- Pb2CdZnP3As [P1]: SG4 electronic DOS in a window of about ±0.2 eV centered on the Fermi energy 0.040 states/eV per atom
- indium monoselenide [I4/mmm]: GAM electronic DOS in a window of about ±0.2 eV centered on the Fermi energy 0.286 states/eV per atom, average Fermi velocity 3.123 10⁵ m/s
- ZnTi2N [P6_3/mmc], under uniaxial strain of +1.2% in the [1-100] direction: DFT-LDA electronic DOS in a window of about ±0.2 eV centered on the Fermi energy 0.548 states/eV per atom
- CsF2 [I4/mmm]: HSE06 hybrid DFT electronic DOS in a window of about ±0.2 eV centered on the Fermi energy 0.401 states/eV per atom, average Fermi velocity 5.769 10⁵ m/s
- Rh2LaSi2N [I4/mmm], +3% (100) biaxial strain: HISS electronic DOS in a window of about ±0.2 eV centered on the Fermi energy 0.267 states/eV per atom, total energy per atom referenced to zero strain 25.71 meV atom⁻¹, average in-plane stress (σxx + σyy)/2 (tensile > 0) 8.388 GPa
- AgTi4SnC2 [P-6m2], on the lattice of MgTi4SnC2: HSE06 hybrid DFT electronic DOS in a window of about ±0.2 eV centered on the Fermi energy 0.452 states/eV per atom
- CuV3 [Cmmm]: DFT (PBEsol) electronic DOS in a window of about ±0.2 eV centered on the Fermi energy 0.919 states/eV per atom, average Fermi velocity 3.252 10⁵ m/s, direction-averaged Drude plasma frequency 5.241 eV, ρ × λ (directional average) 7.398 10⁻¹⁶ Ω m²
- NdInOSe2 [P4/nmm]: HSE06 hybrid DFT electronic DOS in a window of about ±0.2 eV centered on the Fermi energy 0.647 states/eV per atom, spin polarization near EF 100 %, largest local magnetic moment (spin contribution) 2.916 μ_B
- InNiPdMg [F-43m]: SOGGA11 electronic DOS in a window of about ±0.2 eV centered on the Fermi energy 0.550 states/eV per atom, average Fermi velocity 6.534 10⁵ m/s
- PtIrSi [F-43m]: BLYP electronic DOS in a window of about ±0.2 eV centered on the Fermi energy 0.345 states/eV per atom, average Fermi velocity 9.356 10⁵ m/s
- GaZr3 [Pm-3n], keeping the Ti3Ga lattice: SG4 electronic DOS in a window of about ±0.2 eV centered on the Fermi energy 0.931 states/eV per atom
- Al4GaInPd4 [C2/m], under uniaxial strain of -3% in the [001] direction: optB86b-vdW electronic DOS in a window of about ±0.2 eV centered on the Fermi energy 0.258 states/eV per atom
- Cu3Au-type Ir3Ti: r2SCAN+rVV10 electronic DOS in a window of about ±0.2 eV centered on the Fermi energy 0.637 states/eV per atom, average Fermi velocity 4.971 10⁵ m/s, direction-averaged Drude plasma frequency 6.055 eV, ρ × λ (directional average) 7.889 10⁻¹⁶ Ω m²
- L12 Co3Ta [Pm-3m], -0.75% (001) biaxial strain: SCAN electronic DOS in a window of about ±0.2 eV centered on the Fermi energy 0.628 states/eV per atom, average Fermi velocity 3.168 10⁵ m/s, total energy per atom referenced to zero strain 1.922 meV atom⁻¹, average in-plane stress (σxx + σyy)/2 (tensile > 0) -3.587 GPa
- Mo2NiRh [Pmm2], on the lattice of Mo2IrRh: HSE06 hybrid DFT electronic DOS in a window of about ±0.2 eV centered on the Fermi energy 0.625 states/eV per atom, average Fermi velocity 4.736 10⁵ m/s
- CuZr2B2 [Cmmm], keeping the Ti2CuB2 lattice: TM electronic DOS in a window of about ±0.2 eV centered on the Fermi energy 0.423 states/eV per atom
- PbFeF6 [R-3]: r2SCAN meta-GGA electronic DOS in a window of about ±0.2 eV centered on the Fermi energy 0.100 states/eV per atom, spin polarization near EF -56.07 %, largest local magnetic moment (spin contribution) 3.968 μ_B
- Mg3Ir2Rh [P4/mmm], keeping the RhNi2Mg3 lattice: DFT (PBEsol) electronic DOS in a window of about ±0.2 eV centered on the Fermi energy 0.744 states/eV per atom
- GaIr3V2 [P4/mmm]: HSE06 hybrid DFT electronic DOS in a window of about ±0.2 eV centered on the Fermi energy 0.593 states/eV per atom
- VPt [P4/mmm]: SCAN electronic DOS in a window of about ±0.2 eV centered on the Fermi energy 0.549 states/eV per atom, average Fermi velocity 5.433 10⁵ m/s
- Ti2TaAl3 [Cmmm]: optB88-vdW electronic DOS in a window of about ±0.2 eV centered on the Fermi energy 0.678 states/eV per atom
- MoTiTaP3 [R3]: DFT-LDA electronic DOS in a window of about ±0.2 eV centered on the Fermi energy 0.175 states/eV per atom
- CuPdCa [Imma]: r2SCAN+rVV10+SOC electronic DOS in a window of about ±0.2 eV centered on the Fermi energy 0.286 states/eV per atom
- YAu5 [P6/mmm]: HSE06 hybrid DFT electronic DOS in a window of about ±0.2 eV centered on the Fermi energy 0.368 states/eV per atom, arithmetic mean of the Voigt and Reuss shear moduli 27.77 GPa, Young's modulus (Voigt–Reuss–Hill average) 77.50 GPa, single-crystal elastic constant C11 174.1 GPa, single-crystal elastic constant C12 102.7 GPa, single-crystal elastic constant C13 92.44 GPa
- PtMo2W [P4_2/mmc], keeping the TiMo2Pt lattice: r2SCAN+D3(BJ)-ATM+SOC electronic DOS in a window of about ±0.2 eV centered on the Fermi energy 0.906 states/eV per atom
- ZnCo2Nb [Fm-3m]: r2SCAN+SOC electronic DOS in a window of about ±0.2 eV centered on the Fermi energy 0.470 states/eV per atom, largest local magnetic moment (spin contribution) 0.787 μ_B, largest magnitude of the atomic orbital moment μL 0.017 μ_B
- SnIrCa [P4/nmm]: MS-B86bl electronic DOS in a window of about ±0.2 eV centered on the Fermi energy 0.502 states/eV per atom
- TiW3 [Fm-3m], keeping the W3Mo lattice: mBEEF (remark: doubtful) electronic DOS in a window of about ±0.2 eV centered on the Fermi energy 0.757 states/eV per atom
- Ti6PtAg [Pm-3]: r2SCAN+rVV10 (remark: doubtful: the average over energy may be far from the value at the Fermi level itself, and can even change the other way) electronic DOS in a window of about ±0.2 eV centered on the Fermi energy 1.067 states/eV per atom
- GaCuW2 [Pmmm]: DFT (PBEsol) electronic DOS in a window of about ±0.2 eV centered on the Fermi energy 0.513 states/eV per atom, direction-averaged Drude plasma frequency 6.143 eV, ρ × λ (directional average) 8.883 10⁻¹⁶ Ω m²
- WC-type NbN [P-6m2]: DFT-LDA electronic DOS in a window of about ±0.2 eV centered on the Fermi energy 0.131 states/eV per atom, direction-averaged Drude plasma frequency 1.774 eV, c-axis Drude plasma frequency 1.492 eV, ρ × λ (directional average) 52.23 10⁻¹⁶ Ω m², ρλ figure of merit for basal-plane transport 46.48 10⁻¹⁶ Ω m², out-of-plane (c-axis) ρλ product 69.40 10⁻¹⁶ Ω m²; vs observed: NbN (Fm-3m): plasma energy = 10.6 eV (film, ellipsometry), plasma energy = 7.17 eV (film, 295 K, Drude-Lorentz fit to published optical spectra)
- InSr3O [Pm-3m], keeping the Ba3InO lattice: r2SCAN meta-GGA electronic DOS in a window of about ±0.2 eV centered on the Fermi energy 0.761 states/eV per atom, direction-averaged Drude plasma frequency 3.105 eV, ρ × λ (directional average) 21.92 10⁻¹⁶ Ω m²